Calculated properties

Formula & Symmetry & Case & Functional & Remark & Result & experiment \\
\hline
ZnGeAs2 & P-4m2 & temperature: 300 & Boltzmann equation in PET-MAD, on a structure that the potential relaxed and DFT didn't & - & mean lattice thermal conductivity at 300 K by the Boltzmann equation in a learned potential 26.87 W/(m K); lattice thermal conductivity in its best direction at 300 K by the Boltzmann equation in a learned potential 28.26 W/(m K); lattice thermal conductivity in its worst direction at 300 K by the Boltzmann equation in a learned potential 24.08 W/(m K); ratio of the best direction's lattice thermal conductivity to the worst's at 300 K by the Boltzmann equation in a learned potential 1.17; mean lattice thermal conductivity with one isotope of each element at 300 K by the Boltzmann equation in a learned potential 28.19 W/(m K); mean width of the phonons, as a share of their frequency, at 300 K by the Boltzmann equation in a learned potential 0.62 % & ZnGeAs2 (I-42d): thermal conductivity 11 W/(m K) (300 K) \\
orthorhombic Cs$_2$GeICl$_3$ & Pnma, orthorhombic & window: 120 400 & r²SCAN & with a line 99% as strong at 243 cm⁻¹ & strongest Raman line between 120 and 400 cm⁻¹ 209 cm⁻¹ & - \\
rhombohedral indium aluminum bismuth antimonide (In$_3$Al$_2$BiSb$_4$) & R3m, rhombohedral & (11-20) surface plane & r²SCAN+rVV10 & - & ionization potential 4.8 eV & - \\
ZrW2O8 & P213 & - & r²SCAN & - & volume 18 Å³/atom & volume 17.44 Å³/atom (diffraction) \\
tetragonal AgInSiSe$_4$ (100) surface & I-4, tetragonal & - & r²SCAN+rVV10 & - & surface energy 0.7 J/m2 & - \\
monoclinic aluminium orthoborate & C2/c, monoclinic & - & GW (G₀W₀@r²SCAN) & - & computed band gap 8.6 eV & - \\
orthorhombic potassium barium oxide (KBa$_3$O$_2$) & Pmmn, orthorhombic & - & r²SCAN, from the optical spectrum & - & plasma energy of the free electrons 2.27 eV & - \\
trigonal Bi$_3$SbAs$_2$ & P3m1, trigonal & - & r²SCAN, intrinsic part, bands filled at 300 K & - & spin Hall conductivity in r2SCAN 454 ħ/e S/cm; spin Hall conductivity in r2SCAN with the spin along its own flow 361 ħ/e S/cm & - \\
tetragonal tantalum selenide (Ta$_3$Se$_2$) & I4/mmm, tetragonal & - & GGA-PBEsol & - & volume 19 Å³/atom & - \\
rhombohedral CaTiB$_2$O$_6$ & R-3, rhombohedral & temperature: 300 & Boltzmann equation in PET-MAD, on a structure that the potential relaxed and DFT didn't & - & mean lattice thermal conductivity at 300 K by the Boltzmann equation in a learned potential 8.59 W/(m K); lattice thermal conductivity in its best direction at 300 K by the Boltzmann equation in a learned potential 9.71 W/(m K); lattice thermal conductivity in its worst direction at 300 K by the Boltzmann equation in a learned potential 6.36 W/(m K); ratio of the best direction's lattice thermal conductivity to the worst's at 300 K by the Boltzmann equation in a learned potential 1.53; mean lattice thermal conductivity with one isotope of each element at 300 K by the Boltzmann equation in a learned potential 8.72 W/(m K); mean width of the phonons, as a share of their frequency, at 300 K by the Boltzmann equation in a learned potential 1.54 % & - \\
CdAlAsTe & P3m1 & - & HSE06 & - & volume 28 Å³/atom & - \\
orthorhombic Be$_3$B$_8$O$_6$N$_6$ & Pmm2, orthorhombic & - & r²SCAN & - & density 2.53 g/cm³; energy above competing phases 81 meV/atom; cohesive energy 6.62 eV/atom & - \\
tetragonal barium nickel oxide (Ba$_2$NiO$_4$) & I4/mmm, tetragonal & - & r²SCAN & - & volume 15 Å³/atom & - \\
orthorhombic divanadium pentoxide (111) surface & Ama2, orthorhombic & - & r²SCAN & - & surface energy 0.2 J/m2 & - \\
monoclinic TaFe$_2$Ru$_9$Ga$_2$Al$_4$ (001) surface & C2/m, monoclinic & - & r²SCAN & - & work function 4.6 eV & - \\
triclinic GaSO3Cl2F & #2 & - & r²SCAN0 & - & volume 21 Å³/atom & - \\